Calculated properties

Within PET-OMat-S (machine-learned potential), Eu$_2$CdZn (P4/mmm, no. 123) is found to have a cell volume per atom of 29 Å³ per atom.
Within rev-vdW-DF2, SiZrN$_2$ (P4/mmm, no. 123) is found to have a density of electronic states g(E) within roughly 0.2 eV on either side of the Fermi level of 0.416 states/eV per atom and a Fermi velocity averaged over the Fermi surface of 7.140 10⁵ m/s.
Mo$_6$Cr$_7$ (R$\bar{3}$m, no. 166) was studied in TPSS (remark: doubtful: it includes the strain energy of another functional's geometry), where its ΔE$_f$ equals 0.1 eV atom⁻¹.
Within DFT-PBEsol, gadolinium mononitride (GdN) (Fm$\bar{3}$m, no. 225) ((001) in-plane biaxial strain of -1.5%) is found to have a cell volume per atom of 15 Å³ per atom. In experiments on unstrained GdN (Fm-3m), the volume is 15.62 Å³/atom (diffraction).
K$_2$BiNbO$_6$ (Pmm2, no. 25) was studied in revTPSS (remark: doubtful: it includes the strain energy of another functional's geometry), where its ΔE$_f$ equals -1.8 eV atom⁻¹.
NbC (P63/mmc) was studied in TPSS, where its density of electronic states g(E) within roughly 0.2 eV on either side of the Fermi level equals 0.517 states/eV per atom and its Fermi velocity averaged over the Fermi surface equals 4.239 10⁵ m/s.
Within hybrid DFT (HSE06), cubic BTO (Pm-3m starting model) (remark: doubtful: it includes the strain energy of another functional's geometry) is found to have a ΔE relative to P4mm of 10.14 meV/atom.
Al$_2$PAs (P$\bar{4}$m2, no. 115) was studied in DFT-PBE, where its compression modulus equals 75 GPa.
BaBiO$_2$Cl (Cmcm, no. 63) ((001) in-plane biaxial strain of +2%) was studied in DFT (LDA) (remark: doubtful), where its directionally averaged hole effective mass (harmonic mean) equals 2.769 m₀.
Within PBE+D3(BJ), AuBSe$_2$ (P3m1, no. 156) is found to have a cell volume per atom of 19 Å³ per atom.
Within Tersoff (force field), SiGe (R$\bar{3}$m, no. 166) ((10$\bar{1}$0) in-plane biaxial strain of +1%) (remark: without LO-TO splitting) is found to have an ω$_{max}$(Γ) of 500 cm-1. When Si0.5Ge0.5 (diamond-type random alloy, Fd-3m) is measured, the highest zone-centre phonon is 490 cm⁻¹ (film, 300 K, Raman scattering).
Within PBE+D4, rock-salt LiCl (Fm-3m) (remark: without LO-TO splitting) is found to have an ω$_{max}$(Γ) of 196 cm-1. In the lab, LiCl (Fm-3m) shows a highest zone-centre phonon of 201 cm⁻¹ (film, far-infrared transmission).